## intermetallic TiCo4Cu (No. 216)
r²SCAN results
remark: doubtful
computed electronic band gap: 0.0 eV

## calcium palladium oxide CaPdO3 (No. 194), at 12 GPa
r²SCAN results
computed direct gap E_g,dir: 1.859 eV

## anatase titanium dioxide, -2% (001) biaxial strain
GW (G0W0@PBE) results
computed direct gap E_g,dir: 4.149 eV
experiment: unstrained TiO2 (anatase, I41/amd): smallest direct gap = 3.5 eV

## PdCu4In (F-43m)
MACE-MPA-0 (machine-learned potential) results
ΔE_f: -0.1 eV per atom

## intermetallic Bi2Au2Sn (No. 156)
r²SCAN results
V/N: 27 A^3/atom

## intermetallic MnFeHfSn2 (No. 119)
GGA-PBEsol results
min. optical phonon freq. at Γ (imag. as negative): 65.99 cm-1

## CsSnSbBr6 (No. 149)
r²SCAN results
cell length a: 7.495 angstrom
lattice parameter c: 8.075 angstrom
D_calc: 3.605 g/cm3
⟨d_NN⟩: 2.933 angstrom

## perovskite strontium ferrate(IV)
GGA-PBEsol results
electronic DOS in a window of about ±0.2 eV centered on the Fermi energy: 0.232 states/eV per atom
spin polarisation near the Fermi level: -30.63 %
largest atomic spin magnetic moment: 2.720 μB
experiment: ordered moment = 2.96 μB (cubic perovskite, single crystal, for Fe, 2 K, single-crystal neutron diffraction)